MACE-MPA-0 (machine-learned potential) predicts that C3NTi4 (Pm-3m) has a bulk modulus of 289 GPa.

PET-MAD-S 1.6 (machine-learned potential) predicts that Al5As3P3Sb (Cm) has a bulk modulus of 64 GPa.

SevenNet-l3i5 (machine-learned potential) predicts that rock-salt lanthanum mononitride (Fm-3m) has a bulk modulus of 127 GPa. In experiments on LaN (Fm-3m), the bulk modulus is 135.5 GPa (powder, high-pressure XRD).

PBE+D3(BJ) predicts that InK2Tl (F-43m) has a bulk modulus of 16 GPa.

MACE-MPA-0 (machine-learned potential) gives InN4ScY2 (R-3m) a bulk modulus of 167 GPa.

GFN1-xTB (tight binding) gives Al2As5Ga4P (Cm) a bulk modulus of 58 GPa.

MACE-MPA-0 (machine-learned potential) predicts that Cu4Ga3InO8 (C2/m) has a bulk modulus of 127 GPa.

PET-OMAD-S (machine-learned potential) predicts that Li4WO4 (I4/m) has a bulk modulus of 96 GPa.

SevenNet-l3i5 (machine-learned potential) gives GePt2Ru2Si (R3m) a bulk modulus of 197 GPa.

MACE-MPA-0 (machine-learned potential) predicts that Mg4O8SnZr (F-43m) has a bulk modulus of 136 GPa.

Stillinger-Weber (force field) gives Hg4SSe2Te (P3m1) a bulk modulus of 51 GPa.

DFT (PBE) predicts that 2H-gallium(III) antimonide (on the lattice of AlSb) has a bulk modulus of 44 GPa. Experiment gives unstrained GaSb (cubic, F-43m) a bulk modulus of 56.35 GPa (298 K).